{"formula": "Pt4In (001)", "sg": "Imma", "case": "13.9 Å thick", "xc": "r2SCAN meta-GGA", "WF [eV]": 4.66}
{"formula": "SnSiGe2 (10-10)", "sg": "P-3m1", "case": "film thickness: 14.3 Å, termination: H", "xc": "r2SCAN meta-GGA", "slab thickness between the outermost non-H nuclei [Å]": 13.31, "shortest distance between non-H atoms [Å]": 2.334}
{"formula": "MnCoO4 (110)", "sg": "Imma", "case": "8.0 Å thick", "xc": "r2SCAN meta-GGA", "remark": "doubtful", "surface formation energy [J m⁻²]": 1.16}
{"formula": "NiTaO4", "sg": "I4_1md", "xc": "SOGGA", "remark": "doubtful: it includes the strain energy of another functional's geometry", "enthalpy of formation [eV atom⁻¹]": -1.91}
{"formula": "Ag2AuGaF6", "sg": "C2/m", "case": "neutral copper interstitial, 30-atom supercell", "xc": "HSE06 hybrid DFT", "calculated maximum gap around the Fermi energy [eV]": 1.374, "calculated energy gap between occupied and unoccupied states [eV]": 1.374, "net spin magnetisation per cell [μ_B]": 1, "maximum site-projected spin moment [μ_B]": 0.518}
{"formula": "AgHS", "sg": "Aem2", "case": "sheet, 1 layer", "xc": "r²SCAN+rVV10", "calculated minimum direct band gap [eV]": 2.561}
{"formula": "pyrite-type MgO2", "case": "oxygen-site boron, 1 out of 32", "xc": "r2SCAN meta-GGA", "net spin magnetisation per cell [μ_B]": 1, "maximum site-projected spin moment [μ_B]": 0.141}
{"formula": "AgAlS2", "sg": "P3m1", "case": "silver-site titanium, 1 out of 9", "measured": "undoped AgAlS2 (I-42d): band gap 3.13 eV (single crystal, room-temperature gap)", "xc": "HSE06 hybrid DFT", "calculated maximum gap around the Fermi energy [eV]": 1.444, "calculated energy gap between occupied and unoccupied states [eV]": 0.664, "net spin magnetisation per cell [μ_B]": 3, "maximum site-projected spin moment [μ_B]": 1.839}
{"formula": "MgRuIrSn (110)", "sg": "F-43m", "case": "6.7 Å thick", "xc": "PET-OMat-S (machine-learned potential)", "surface formation energy [J m⁻²]": 1.59}
{"formula": "MnRh4NiGa2", "sg": "P4/mmm", "case": "neutral gallium vacancy (site 1 of 2), pure-element reservoirs, 32-atom supercell", "xc": "r2SCAN meta-GGA", "formation enthalpy [eV]": 3.84}
{"formula": "Hg2Zn3Se5 (100)", "sg": "Imm2", "case": "6.2 Å thick", "xc": "DFT (PBEsol)", "EA [eV]": 4.21}
{"formula": "Pd2AuCu3", "sg": "P4/mmm", "xc": "DFT (PBEsol)", "lowest ω_opt(Γ) (< 0 if imaginary) [1/cm]": 91.98}